Calculated properties

Crystal; Space group; System; Functional; Remark; Atomic volume [Å3/atom]; experiment
AlB2N3; P3m1; +1% uniaxial strain along [11-20]; PET-OMAD-S (machine-learned potential); -; 7.4; -
CrRbKH5; Pmmm; -; HISS; not the ground state; 16.9; -
PtTi3N; Pm-3m; -; OFR2; -; 13.4; -
ordered Mg0.5Cd0.5Se; I-42d; -; rev-vdW-DF2; -; 27.8; -
Ag3SO4F; P-43m; -; r²SCAN; -; 13.8; -
BiNiHf; F-43m; biaxially strained by +3% in the (110) plane; HSE; -; 20.5; -
CdMg2O3; P-3m1; biaxially strained by -0.8% in the (10-10) plane; r²SCAN; -; 10.4; -
PbMgSe2; P-3m1; -; vdW-DF3-opt2; -; 24.9; -
Ti2Y; R-3m; -; HSE; -; 21.6; -
antiperovskite Sr3SnO; Pm-3m; -; SCAN; -; 27.2; -
ordered Sc0.25In0.25Al0.5N; R-3m; -; LDA; -; 9.9; -
InZrSc2; P4/mmm; biaxially strained by -1% in the (001) plane; mBEEF; -; 23.0; -
LaAl2Ca; Fm-3m; -; r²SCAN; -; 26.6; -
ordered Cs0.4Li0.6I; C2/m; under 2 GPa pressure; PET-MAD-S 1.6 (machine-learned potential); -; 34.5; -
NaO3; P21; -; HISS; doubtful: it relaxed to a cell whose proportions differ from the given one's by over 8%; 13.3; NaO3 (Imm2): volume 13.33 Å³/atom (diffraction)
CSi7; R3; -; PET-OMAD-S (machine-learned potential); doubtful: the cells may differ in a second way, such as a distortion that only some of them made, so their differences needn't come from the stated change; 15.2; -